Computed values

Within r²SCAN+rVV10, trigonal LuAg3Te3 [P-31m, trigonal] is found to have a mass density of 7.79 g cm⁻³ and an E_coh of 3.64 eV atom⁻¹.

Within r²SCAN+U, orthorhombic Fe2O3 [Pnnm, orthorhombic] is found to have a volume of 12.1 Å³ per atom. Measurements on Fe2O3 (R-3c) find a volume of 10.06 Å³/atom (diffraction).